Computed values

BiNbSe₄ (Pmn2₁) by SCAN -> calculated band gap Eg 0.00 eV
Cd3SSeTe (Imm2), (010) surface, 4.4 Å film by PBE -> calculated band gap Eg 1.63 eV
Mo₅Ti (P2/m), (100)-oriented surface, film thickness 8.3 Å by WC -> calculated band gap Eg 0.00 eV
ScPO4 (I-4), (100) surface, 8.6 Å film by r2SCAN -> calculated band gap Eg 3.17 eV; vs experiment: bulk ScPO4 (I41/amd): optical gap 7.5 eV (powder, exciton peak in VUV luminescence excitation spectrum)
GaSb (I4̄m2), (100)-oriented surface, film thickness 11.1 Å by RPBE+D3 -> calculated band gap Eg 0.00 eV; vs experiment: bulk GaSb (sphalerite, F-43m): band gap 0.68 eV (298 K)
ZrN (P63/mmc) by LDA -> calculated band gap Eg 0.00 eV; vs experiment: ZrN (NaCl type, Fm-3m): band gap 0 eV (a metal, no gap)
zinc-blende SiGe (F-43m), (110) surface, 3.9 Å film, hydrogen-capped by r2SCAN -> calculated band gap Eg 2.43 eV; vs experiment: Si0.5Ge0.5 (alloy, amorphous): optical gap 1.45 eV (film, hydrogenated a-Si,Ge:H, about 50 at.% Ge, glow discharge, Tauc plot)
AlGaPSb (R3m), (112̄0)-oriented surface, film thickness 8.3 Å by HSE06@PBE -> calculated band gap Eg 1.50 eV
PbCl2 (Fm-3m), (110) surface, 12.2 Å film by RPBE -> calculated band gap Eg 3.43 eV; vs experiment: bulk PbCl2 (orthorhombic, Pnma): band gap 4.88 eV (298 K)
ordered Zn₀.₂₅Cd₀.₇₅Te (P4̄3m) by LDA -> calculated band gap Eg 0.81 eV
Co₂FeSi₆ (P3̄m1), (101̄0)-oriented surface, film thickness 13.0 Å by PBE (remark: doubtful) -> calculated band gap Eg 0.00 eV
BiSbSeTe₂ (R3m), 2D form, 1-layer by LDA (VWN) -> calculated band gap Eg 0.76 eV